First-principles data

PBE run on B1 scandium(III) nitride (remark: without LO-TO splitting) finished: highest-frequency Γ mode without LO–TO splitting = 283 cm-1; vs experiment: ScN (Fm-3m): highest zone-centre phonon 340.7 cm⁻¹ (film, spectroscopic ellipsometry)
PBEsol run on anti-NiAs-type niobium(III) nitride, +2% uniaxial deformation along [0001] finished: lowest Γ-point phonon frequency excluding acoustic modes (imaginary reported as negative) = 178.3 cm-1